Simulation summary

Task: estimate the DFT (r2SCAN) result for tetragonal AgBa2 [I4/mcm, no. 140].
Answer: average volume per atom 43.9 Å³/atom

Task: estimate the hybrid DFT (HSE06) result for orthorhombic AlGa3N2As2 [Fmm2, no. 42].
Answer: average volume per atom 16.3 Å³/atom

Q: What does DFT (LDA) give for cubic AgCu [Fd-3m, no. 227]?
A: The average volume per atom is 13.7 Å³/atom.

Q: What does HSE12s give for tetragonal HgZnSi2Bi4 [I-4, no. 82]?
A: The average volume per atom is 32.1 Å³/atom.

Q: What does MACE-MPA-0 (machine-learned potential) give for ZnYSn2 [P4/mmm]?
A: The average volume per atom is 23.4 Å³/atom.

Task: estimate the DFT (PBEsol) result for hexagonal Zr3Ag [P-6m2, no. 187].
Answer: average volume per atom 20.9 Å³/atom
When Zr3Ag (P4/mmm) is measured, the volume is 20.78 Å³/atom (diffraction).

Task: estimate the SCAN+rVV10 result for triclinic In2ZnS2TeSe [P1, no. 1].
Answer: average volume per atom 26.8 Å³/atom

Task: estimate the DFT (r2SCAN) result for trigonal Zn5MgO6 [P-3m1, no. 164] (at p = 3 GPa).
Answer: average volume per atom 9.5 Å³/atom

Q: What does r2SCAN+SOC give for RhCu5 [Cmmm]?
A: The average volume per atom is 11.9 Å³/atom.

Q: What does optB88-vdW give for Li6TePo2 [Immm]?
A: The average volume per atom is 24.6 Å³/atom.

Q: What does HSE06+D3(BJ) give for monoclinic La4AsPBr4 [C2/m, no. 12]?
A: The average volume per atom is 30.3 Å³/atom.

Q: What does DFT (LDA) give for rhombohedral SnCdPAs [R3m, no. 160]?
A: The average volume per atom is 25.8 Å³/atom.